Calculated properties

crystal; symmetry; method; result; measured
InSiSe3; R-3; r²SCAN+rVV10; "density ρ 5.05 g/cm³; ΔE vs. competing phases -53 meV atom⁻¹; atomization energy per atom 3.73 eV per atom"; -
Tl4Si2Te5Se; P-1; r²SCAN's bands fitted to HSE06's (with spin-orbit coupling); band gap used in the calculation (HSE06 with spin-orbit coupling) 0.85 eV; -
SnHg3; Pm-3m; r²SCAN+rVV10; volume per atom 24.2 Å³ per atom; -
NiNbB; Pnma; DFT-r2SCAN; volume per atom 10.9 Å³ per atom; NiNbB (Cmcm): volume 11.41 Å³/atom (diffraction)
Nb2CuHS4; Pmma; HSE06+D3; magnetization M 0.00 μB per atom; -
Gd4Ba3O9; R32; DFT-r2SCAN; heat of formation -3.36 eV per atom; -
Ti2Co2SnTe; I-42d; r²SCAN+rVV10; theoretical energy gap 1.13 eV; -
RhPrO3; Pnma; r²SCAN+rVV10; bulk elastic modulus 204 GPa; -